Simulation summary

Compound  Symmetry  System  Theory  Remark  Result  experiment
Hf2B2C  R-3m  -  r2SCAN meta-GGA  -  density 11.85 g/cm³; energy above competing phases 34 meV/atom; cohesive energy 7.59 eV/atom; states at Fermi level 0.09 per eV per atom  -
Cr (110)/ML MoSe2 contact  -  -  r2SCAN+rVV10 with HSE06 band edges  this method failed a lab check: a barrier's change between two contacts, against spectra  electron barrier 0.809 eV; hole barrier 0.996 eV  -
cubic BAs (111)A/cubic BeS (111)B, lattice match 2  -  -  r2SCAN+rVV10  -  work of separation 2.70 J/m²; shortest distance across 1.99 Å; interface dipole 0.768 eV  -
cubic CsBr (110)/antifluorite Na2Te (111) heterojunction, lattice match 3  -  -  r2SCAN+rVV10 with HSE06 band edges  -  valence offset (film less substrate) -1.98 eV; conduction offset (film less substrate) 0.865 eV  -
P63/mmc Hf(10-11) on Fm-3m MgO(100)  -  -  r2SCAN+rVV10  -  shortest distance across 2.23 Å; interface dipole 2.43 eV  -
orthorhombic MgSiN2 (100)/hexagonal GaN (10-10)  -  -  r2SCAN+rVV10  -  work of separation 3.99 J/m²; shortest distance across 1.79 Å; interface dipole -0.819 eV  -
fcc Au (100)/rock-salt NiO (100)  -  -  r2SCAN+rVV10  -  shortest distance across 2.59 Å; interface dipole 1.09 eV  -
monoclinic Y2SiO5 (11-1)/rhombohedral Al2O3 (0001) heterojunction  -  -  r2SCAN+rVV10 with HSE06 band edges  -  valence offset (film less substrate) 0.0190 eV; conduction offset (film less substrate) -1.62 eV  -
BeGeN2  P3m1  -  HSE06 hybrid DFT  -  calculated band gap 3.62 eV  BeGeN2 (Pmc21): band gap 4.9 eV (powder, diffuse reflectance)
fcc Pt (100)/orthorhombic PtGe (101)  -  -  r2SCAN+rVV10  -  work of separation 3.74 J/m²; shortest distance across 2.39 Å; contact potential 0.759 eV  -
fcc lanthanum metal  -  -  r2SCAN meta-GGA  -  formation energy 0.01 eV per atom  -
A-type yttrium sesquioxide  P-3m1  -  r2SCAN meta-GGA  -  shear modulus 52 GPa; Young's modulus 140 GPa  Y2O3 (Ia-3): shear modulus 67 GPa; Y2O3 (bixbyite, Ia-3): Young's modulus 175 GPa
Fm-3m LiCl(100) on Immm Li2PdO2(001)  -  -  r2SCAN+rVV10 with HSE06 band edges  -  valence offset (film less substrate) -2.45 eV; conduction offset (film less substrate) 2.19 eV  -
tetragonal BiOI (001)/rhombohedral NaInS2 (10-14)  -  -  r2SCAN+rVV10  -  work of separation 0.310 J/m²; shortest distance across 3.29 Å; interface dipole -0.372 eV  -
cubic Na2S (111)/cubic PbTiO3 (100) heterojunction  -  -  r2SCAN+rVV10 with HSE06 band edges  -  valence offset (film less substrate) 0.421 eV; conduction offset (film less substrate) 1.30 eV  -
trigonal SnSe2 (0001)/orthorhombic Ta3N5 (001) heterojunction  -  -  r2SCAN+rVV10 with HSE06 band edges  -  valence offset (film less substrate) -0.654 eV; conduction offset (film less substrate) -1.62 eV  -
β-ZrSi  Cmcm  -  r2SCAN meta-GGA  -  density 5.62 g/cm³; energy above competing phases -103 meV/atom; cohesive energy 6.15 eV/atom; states at Fermi level 0.24 per eV per atom  ZrSi (phase not stated): density 5.56 g/cm³ (X-ray)
Pt (001)/Y2SiO5 (−111) (X2 oxyorthosilicate type) interface  -  -  r2SCAN+rVV10  -  spacing 1.79 Å  -
WSSe/PtSeS vdW heterojunction  -  -  HSE06 with r2SCAN's spin-orbit shift  -  calculated lower sheet's gap 2.11 eV; calculated upper sheet's gap 1.90 eV  -
CsCl-type TmTl (100)/cubic SrO (100)  -  -  r2SCAN+rVV10  this method failed a lab check: work of separation  work of separation 1.95 J/m²  -
Tl (0001)/ML TiS3 contact  -  -  r2SCAN+rVV10 with HSE06 band edges  this method failed a lab check: a barrier's change between two contacts, against spectra  electron barrier 0.173 eV; hole barrier 0.942 eV  -
NbMo2BC  Cmcm  partner: GaN(10-10), face: (0 1 0)  r2SCAN+rVV10 with HSE06's edges  -  Schottky barrier for electrons against GaN(10−10) by r2SCAN+rVV10 with HSE06's edges 1.32 eV; Schottky barrier for holes against GaN(10−10) by r2SCAN+rVV10 with HSE06's edges 1.93 eV  -
TaCo2Be  P4/mmm  -  DFT (PBEsol)  -  density 11.44 g/cm³; energy above competing phases 131 meV/atom; states at Fermi level 0.97 per eV per atom  -
Ti3SiC2 on BP(110)  -  -  r2SCAN with HSE06 band edges  this method failed a lab check: a barrier's change between two contacts on one III–V crystal; this method failed a lab check: a barrier's change between two nitrides or other such compounds on Si or Ge  electron barrier 1.20 eV; hole barrier 0.744 eV  -
Ti3C2Cl2/ML PtSe2 contact  -  -  r2SCAN+rVV10  -  unrelaxed work of separation 0.244 J/m²; spacing 3.42 Å; work function of the contact 4.52 eV; change of vacuum level on adding the sheet 0.153 eV  -
hexagonal CdSe (10-10)/rhombohedral GeSb2Te4 (0001) heterojunction  -  -  r2SCAN+rVV10 with HSE06 band edges  -  valence offset (film less substrate) -0.954 eV; conduction offset (film less substrate) 0.276 eV  -
F-43m InP(110) on Fm-3m RbH(100), fit 3  -  -  r2SCAN+rVV10  -  work of separation 0.630 J/m²; shortest distance across 1.85 Å; interface dipole 2.99 eV  -
hexagonal Mg (0001)/trigonal MgO2H2 (0001)  -  -  r2SCAN+rVV10  this method failed a lab check: work of separation  work of separation 0.251 J/m²  -
zinc-blende magnesium monosulfide  -  -  r2SCAN meta-GGA  -  bulk modulus 60 GPa  MgS (Fm-3m): bulk modulus 78.9 GPa (powder, high-pressure equation of state)
In3ClF2  R3  carriers: holes  HSE06 with spin-orbit coupling where it matters, averaged at 300 K  -  mean hole mass in HSE06 0.92 mₑ  -
rock-salt MgO (100) contacted by orthorhombic Ni2Ge (001)  -  -  r2SCAN+rVV10 with HSE06 band edges  this method failed a lab check: a barrier's change between two metals on one substrate  electron barrier 3.37 eV; hole barrier 3.32 eV  -
cubic SrF2 (111)/rhombohedral RbSmO2 (0001)  -  -  r2SCAN+rVV10  -  work of separation 0.133 J/m²; shortest distance across 3.06 Å; interface dipole 0.129 eV  -